Compound & Space group & Case & Theory & Computed band gap [eV] & observed \\
\hline
Nb$_{2}$PtAl$_{3}$ & No. 65 & +2% (001) biaxial strain, out-of-plane dimension fixed & HSE06 & 0.00 & - \\
orthorhombic tridymite (silicon(IV) oxide) & No. 20 & uniaxial [100] strain of +0.8% & SCAN+rVV10 & 6.21 & unstrained SiO2 (P3121): band gap = 8.6 eV (XPS valence edge plus core-level electron energy loss onset) \\
AgHg$_{2}$InS$_{4}$ & No. 121 & uniaxial [001] strain of +1% & HSE06 & 0.91 & - \\
calcium titanate-type magnesium aluminium oxide & - & +1% axial strain along [001] at fixed cross-section & r2SCANh & 6.95 & - \\
Al$_{2}$AuZn$_{3}$ & No. 166 & - & r2SCAN-L & 0.00 & - \\
Ni2AuCu3 & P4/mmm & - & LDA & 0.00 & - \\
ZnSeF & No. 5 & +2.4% (001) biaxial strain, out-of-plane dimension fixed & HSE06 & 2.76 & - \\
CoAsS (cobalt arsenide sulfide) & No. 198 & - & DD-r2SCANH & 1.45 & CoAsS (cobaltite, Pca21): band gap = 0.75 eV (298 K) \\